DFT results

EuTe [Fm-3m] was studied in PET-OMat-S (machine-learned potential), where its G_Hill equals 22.35 GPa, its VRH Young's modulus equals 55.29 GPa, its C11 equals 89.01 GPa, its C12 equals 8.02 GPa, its C44 equals 14.68 GPa and its VRH Poisson's ratio equals 0.237. In experiments on it, the C11 is 93.6 GPa (single crystal, 77.6 K, ultrasonic velocities), the C12 is 6.7 GPa (single crystal, 77.6 K, ultrasonic velocities) and the C44 is 16.3 GPa (77.6 K).

Within RPBE, Mg3ZnO4 [P4/mmm, tetragonal] is found to have a G_Hill of 108.5 GPa, a VRH Young's modulus of 261.6 GPa and a structural energy difference relative to the Cmmm form of 2.77 meV atom⁻¹.

In3BAs4 [Pm] was studied in PET-OMat-S (machine-learned potential), where its G_Hill equals 26.89 GPa and its VRH Young's modulus equals 69.44 GPa.

TaNbRe2 [C2/m, monoclinic] was studied in PET-OMat-S (machine-learned potential), where its G_Hill equals 111.1 GPa, its VRH Young's modulus equals 292.6 GPa, its VRH Poisson's ratio equals 0.317, its polycrystalline longitudinal sound velocity equals 5.042 km s⁻¹, its transverse acoustic velocity v_T in polycrystalline form equals 2.610 km s⁻¹ and its Θ_D (elastic) equals 342.0 K.

IrSi (iridium monosilicide) [P213, cubic] was studied in PET-OMat-S (machine-learned potential), where its G_Hill equals 82.56 GPa, its VRH Young's modulus equals 221.9 GPa, its C11 equals 339.4 GPa, its C12 equals 185.5 GPa and its C44 equals 86.50 GPa.

Within PET-OMAD-S (machine-learned potential), Mo6BC3 [Amm2, orthorhombic] is found to have a G_Hill of 115.2 GPa, a VRH Young's modulus of 308.2 GPa, a VRH Poisson's ratio of 0.338, a polycrystalline longitudinal sound velocity of 7.040 km s⁻¹, a transverse acoustic velocity v_T in polycrystalline form of 3.483 km s⁻¹ and a Θ_D (elastic) of 525.2 K.

Sc2GaN3 [P-3m1] was studied in PBE, where its G_Hill equals 104.1 GPa, its VRH Young's modulus equals 266.4 GPa, its C11 equals 396.4 GPa, its C12 equals 124.8 GPa and its C13 equals 90.46 GPa.

Within SevenNet-l3i5 (machine-learned potential), ZrTeO4 [Cmmm, orthorhombic] is found to have a G_Hill of 63.51 GPa, a VRH Young's modulus of 167.7 GPa, a VRH Poisson's ratio of 0.320, a polycrystalline longitudinal sound velocity of 6.556 km s⁻¹, a transverse acoustic velocity v_T in polycrystalline form of 3.374 km s⁻¹ and a Θ_D (elastic) of 466.4 K.